Calculated properties

DFT (PBEsol) predicts that tetragonal AgBGeO$_4$ (space group I-4) has a wavenumber of the lowest-lying optical phonon at the Brillouin zone centre (negative if imaginary) of 97.04 cm⁻¹.
DFT (PBEsol) predicts that the (110) surface of Rh5Pt3 (space group P4/mmm) (5.7 Å film) has a specific surface energy of 2.56 J/m2.
HSE06 hybrid DFT predicts that tetragonal intermetallic AgCu$_7$(110) surface (space group P4/mmm) (9.2-Å-thick slab) has a calculated bandgap of 0.00 eV.
LAK predicts that Mg2GaAlIn2O8 (space group Cm) (remark: doubtful: it includes the strain energy of another functional's geometry) has an enthalpy of formation of -2.50 eV per atom.
r2SCAN meta-GGA predicts that tetragonal LiSr$_4$Ta$_2$NbO$_{12}$ (space group I4/mmm) has a CBM effective mass of 0.88 m0.
HSE06 hybrid DFT gives a carbon-for-nitrogen substitution (C$_{\mathrm{N}}$) in triclinic magnesium lanthanum nitride MgLa$_4$N (space group P-1) (sublattice concentration 1/6) (remark: doubtful: it includes the strain energy of another functional's geometry) a substitution energy E$_{sub}$ of 2.33 eV.
DFT-LDA gives PtTl$_2$Cl$_5$Br (100) (space group #107) (6.9 Å thick) a calculated smallest valence-to-conduction band gap at the same k-point of 1.732 eV.
r2SCAN+SOC gives a neutral Ge vacancy (next to 1 Mo, 5 Si and 4 W) in W3MoGe4Si4 (space group P4mm) (48-atom cell, from the pure elements) (remark: doubtful: it includes the strain energy of another functional's geometry) an energy of formation of 1.63 eV.
HLE16 gives the neutral fluorine interstitial (F$_{\mathrm{i}}$) in orthorhombic potassium tantalum niobium oxide K$_3$Ta$_2$NbO$_9$ (space group Cmmm) (periodic cell with 30 atoms) a total spin moment per cell of 1 μB and a maximum local spin moment of 0.747 μB.
r2SCAN meta-GGA gives a neutral cobalt-on-iridium antisite (Co$_{\mathrm{Ir}}$) in rhombohedral intermetallic Ti$_4$Ir$_2$Co (space group R-3m) (periodic cell with 28 atoms) (remark: doubtful) a total spin moment per cell of 4.617 μB.
DFT (PBEsol) predicts that monoclinic tantalum telluride Ta$_2$Te$_3$ (space group P2$_1$/m) (remark: doubtful: the cell's symmetry or starting geometry may have kept it from a lower structure) has an average volume per atom of 25.2 Å^3/atom. In experiments on Ta2Te3 (C2/m), the volume is 25.83 Å³/atom (diffraction).
HSEsol predicts that the (10-10) surface of La3Rh2CuIn3 (space group P-62m) (13.0 Å film) (remark: doubtful) has a WF of 2.68 eV.
mBEEF gives a tin-for-sulfur substitution (Sn$_{\mathrm{S}}$) in 3R beta-CuCNS (sublattice concentration 1/8) a calculated maximum bandgap in the neighbourhood of the Fermi energy of 1.085 eV and a calculated gap between the highest occupied and lowest unoccupied levels of 0.000 eV. Experiment gives CuCNS (β, R3m) an optical gap of 3.6 eV (p-type, absorption edge at 345 nm, diffuse reflectance).
PET-OMat-S (machine-learned potential) predicts that K substituting for Cs (14-fold site) in Cs3PtH5 (space group P4/mbm) (1 in 12) has a substitution energy E$_{sub}$ of 0.23 eV.
PET-MAD-S 1.6 (machine-learned potential) predicts that Heusler MgNi$_2$In(110) surface (space group Fm-3m) (4.3-Å-thick slab) has a specific surface energy of 1.17 J/m2.
PBEsol+U gives the (001) surface of LaCrF6 (space group Fm-3m) (12.6 Å film) an EA of 4.53 eV.
r2SCAN meta-GGA predicts that YLu3Zn4P4O4 (space group Pm) has a mean Lu–neighbor distance (4 nearest neighbors) of 2.258 Å and a mean Y–neighbor distance (4 nearest neighbors) of 2.294 Å.
DFT (PBEsol) predicts that monoclinic lanthanum yttrium copper oxide La$_2$YCu$_3$O$_6$ (space group C2/m) has a minimum interatomic distance of 1.795 Å.
HSE06 hybrid DFT gives trigonal ordered Hf$_{0.5}$Zr$_{0.5}$O (space group P321) an average volume per atom of 12.6 Å^3/atom.
r2SCAN meta-GGA predicts that orthorhombic strontium metasilicate (SrSiO$_3$) (space group Pna2$_1$) (remark: doubtful) has a harmonic mean of the directional hole effective masses of 6.009 m0.
HISS predicts that a neutral selenium monovacancy (V$_{\mathrm{Se}}$) (site 3 of 6) in monoclinic TaW$_3$S$_2$Se$_6$ (space group Pm) (periodic cell with 24 atoms) (remark: doubtful: the average over energy may be far from the value at the Fermi level itself, and can even change the other way) has a DOS near E$_F$ (about ±0.4 eV) of 0.068 states/eV per atom.
HSE12s predicts that the (11-20) surface of SrGaSi (space group P-6m2) (10.4 Å film) has a WF of 3.72 eV.
BEEF-vdW predicts that Mn$_{2}$YPN (space group Cmcm) has a DOS near E$_F$ (about ±0.4 eV) of 0.763 states/eV per atom, an electron spin polarization in an energy window around E$_F$ of -17.50 % and a maximum local spin moment of 0.663 μB.
SCAN+rVV10 gives orthorhombic magnesium tetraboride (MgB$_4$) (space group Pnma) a calculated bandgap of 0.43 eV.
DFT (PBEsol) gives rhombohedral rubidium lanthanum selenide RbLaSe$_2$(11-20) surface (space group R-3m) (13.2-Å-thick slab) an EA of 2.29 eV.
PET-OMat-S (machine-learned potential) gives an antimony-for-selenium substitution (Sb$_{\mathrm{Se}}$) (site 2 of 4) in 6R-tantalum diselenide (space group R3m) (sublattice concentration 1/16) (remark: doubtful: it includes the strain energy of another functional's geometry) a substitution energy E$_{sub}$ of 2.08 eV.
r2SCAN meta-GGA predicts that a neutral boron monovacancy (V$_{\mathrm{B}}$) in trigonal scandium niobium boride ScNb$_2$B$_6$ (space group P-31m) (54-atom cell, chemical potentials of the pure elements) has an energy of formation of 1.74 eV.
WC gives Mg7In2Ga2 (space group C2/m) a DOS near E$_F$ (about ±0.4 eV) of 0.350 states/eV per atom.
HSE06 hybrid DFT gives Ti3WCo2 (space group P4/mmm) a calculated bandgap of 0.00 eV.
DFT (PBEsol) gives tetragonal intermetallic ScZr$_2$Ni$_2$ (space group P4/mbm) an average volume per atom of 17.2 Å^3/atom.
vdW-DF-C09 predicts that La4Fe2AlGaC2 (space group I4/mmm) (remark: doubtful: it includes the strain energy of another functional's geometry) has a mixing energy relative to La$_2$FeGaC and La$_2$FeAlC in the P4/mmm structure of 1.515 meV/atom.
WC gives CaMg2Tl4Al2 (space group C2/m) a DOS near E$_F$ (about ±0.4 eV) of 0.402 states/eV per atom.